{"formula": "Pb2SnF8", "sg": "C2/m, #12", "xc": "DFT-PBEsol", "remark": "without LO-TO splitting", "highest zone-center phonon [cm⁻¹]": 567}
{"formula": "MgLaNi2Zn2", "sg": "P-3m1, #164", "xc": "SevenNet-0 (machine-learned potential)", "shear modulus (Hill average) [GPa]": 18.74, "Young's modulus (Hill average) [GPa]": 51.82, "elastic constant C11 [GPa]": 99.93, "elastic constant C12 [GPa]": 57.97, "elastic constant C13 [GPa]": 61.13, "elastic constant C33 [GPa]": 103.6}
{"formula": "AlInS3", "sg": "Cc, #9", "xc": "DFT-HSE06", "formation energy [eV per atom]": -0.93}
{"formula": "La2Au", "sg": "Immm, #71", "xc": "WC", "calculated band gap [eV]": 0.00}
{"formula": "SrAg5", "sg": "P6/mmm, #191", "case": "-1.5% biaxial strain in the (11-20) plane", "xc": "DFT-HSE06", "calculated band gap [eV]": 0.00}
{"formula": "Ba2AgCuAl6", "sg": "R-3m, #166", "xc": "DFT-HSE06", "density of states within about 0.2 eV of the Fermi level [states/eV per atom]": 0.294}
{"formula": "CaLaAuGa", "sg": "F-43m", "xc": "MS-PBEl", "density of states within about 0.2 eV of the Fermi level [states/eV per atom]": 0.605, "mean Fermi velocity [10⁵ m/s]": 5.054}
{"formula": "LaCuAl6", "sg": "P4/mmm, #123", "xc": "DFT-PBEsol", "density of states within about 0.2 eV of the Fermi level [states/eV per atom]": 0.270, "shear modulus (Hill average) [GPa]": 44.30, "Young's modulus (Hill average) [GPa]": 112.6, "elastic constant C11 [GPa]": 115.0, "elastic constant C12 [GPa]": 56.59, "elastic constant C13 [GPa]": 63.31}
{"formula": "CdMg2S2Se", "sg": "R3m", "case": "at 4 GPa", "xc": "OFR2", "volume [Å³ per atom]": 22.7}
{"formula": "SrMg2PAs", "sg": "Cm, #8", "xc": "DFT-r2SCAN", "static dielectric constant": 13.0}
{"formula": "NiYScSiO6", "sg": "R3, #146", "xc": "PET-OMat-S (machine-learned potential)", "transverse speed of sound in a polycrystal [km/s]": 3.894, "elastic Debye temperature [K]": 593.9}
{"formula": "Ag2HgGeTe4", "sg": "I-4", "case": "-0.75% biaxial strain in the (001) plane", "xc": "DFT-HSE06", "calculated smallest direct gap [eV]": 0.578, "energy relative to the unstrained cell [meV/atom]": 0.500, "mean in-plane stress, positive in tension [GPa]": -0.312}
{"formula": "Li2SnF6", "sg": "P-31m", "xc": "M05-2X", "calculated band gap [eV]": 12.14}
{"formula": "TaNb2Hg6In3", "sg": "Cmmm, #65", "xc": "PET-OMAD-S (machine-learned potential)", "volume [Å³ per atom]": 21.8}
{"formula": "WP2", "sg": "C2/m", "case": "+3% biaxial strain in the (100) plane", "xc": "DFT-r2SCAN", "density of states within about 0.2 eV of the Fermi level [states/eV per atom]": 0.276, "energy relative to the unstrained cell [meV/atom]": 30.95, "mean in-plane stress, positive in tension [GPa]": 10.70}
{"formula": "ZrTiPt", "sg": "Imma", "xc": "DFT-PBEsol", "longitudinal speed of sound in a polycrystal [km/s]": 5.141, "transverse speed of sound in a polycrystal [km/s]": 2.717, "elastic Debye temperature [K]": 349.0}
{"formula": "Pd2Ag2Zn", "sg": "I4/mmm", "xc": "DFT-HSE06", "volume [Å³ per atom]": 15.7}
{"formula": "CaAg5", "sg": "F-43m, #216", "xc": "DFT-PBEsol", "phonon-limited resistivity at 300 K [μΩ cm]": 12.4}
{"formula": "calcium thioaluminate (CaAl2S4)", "sg": "I422, #97", "xc": "HISS", "calculated band gap [eV]": 5.21, "experiment": "CaAl2S4 (Fddd): band gap = 4.83 eV (single crystal, 13 K, optical absorption)"}
{"formula": "VS", "sg": "P-6m2", "case": "on the lattice of TiS", "xc": "WC", "density of states within about 0.2 eV of the Fermi level [states/eV per atom]": 0.943, "mean Fermi velocity [10⁵ m/s]": 2.913}
{"formula": "Ag2CuSbO4", "sg": "P1", "case": "on the lattice of Ag2CuAsO4", "xc": "DFT-HSE06", "remark": "doubtful", "calculated smallest direct gap [eV]": 1.040}
{"formula": "CaPb2SnTe4", "sg": "P2/m", "xc": "DFT-PBEsol", "elastic Debye temperature [K]": 197.3}
{"formula": "Al5P4Sb", "sg": "I-4, #82", "xc": "PBEsol0", "calculated band gap [eV]": 2.61}
{"formula": "barium hexafluorogermanate (BaGeF6)", "sg": "R-3, #148", "xc": "optPBE-vdW", "hole mass (harmonic mean over directions) [m_e]": 4.396, "shear modulus (Hill average) [GPa]": 9.24, "Young's modulus (Hill average) [GPa]": 24.61, "elastic constant C11 [GPa]": 44.38, "elastic constant C12 [GPa]": 16.24}
{"formula": "Rb2ZnSiTe4", "sg": "I-42m, #121", "xc": "DFT-PBEsol", "formation energy [eV per atom]": -0.58}
{"formula": "Sc2TiIr3", "sg": "P2/m, #10", "xc": "AM05", "density of states within about 0.4 eV of the Fermi level [states/eV per atom]": 0.579}
{"formula": "Ge2BiGaTe5", "sg": "Cm", "case": "on the lattice of Ge2BiSbTe5", "xc": "DFT-HSE06", "calculated smallest direct gap [eV]": 0.897}
{"formula": "silicon phosphide (SiP)", "sg": "R-3m, #166", "case": "+1% biaxial strain in the (0001) plane", "xc": "BLYP+D3", "energy relative to the unstrained cell [meV/atom]": 2.447, "mean in-plane stress, positive in tension [GPa]": 1.750}
{"formula": "CdZn2HgSTe3", "sg": "Amm2, #38", "xc": "DFT-PBEsol", "shear modulus (Hill average) [GPa]": 18.26, "Young's modulus (Hill average) [GPa]": 48.78, "highest zone-centre vibration of the computed cell [cm⁻¹]": 256.1, "energy of mixing from CdHg3STe3 and CdZn3STe3 in the Amm2 structure [meV/atom]": 11.46, "Poisson's ratio (Hill average)": 0.336, "longitudinal speed of sound in a polycrystal [km/s]": 3.438}
{"formula": "LaSc2Mg3", "sg": "P4/mmm, #123", "xc": "DFT-PBEsol", "bulk modulus [GPa]": 45}
{"formula": "Ru2PtPd", "sg": "P4/mmm, #123", "xc": "DFT (LDA)", "density of states within about 0.2 eV of the Fermi level [states/eV per atom]": 1.461, "mean Fermi velocity [10⁵ m/s]": 3.791}
{"formula": "Cs2PbCl5Br", "sg": "I4mm", "xc": "rMGGAC", "electron effective mass [electron masses]": 0.58}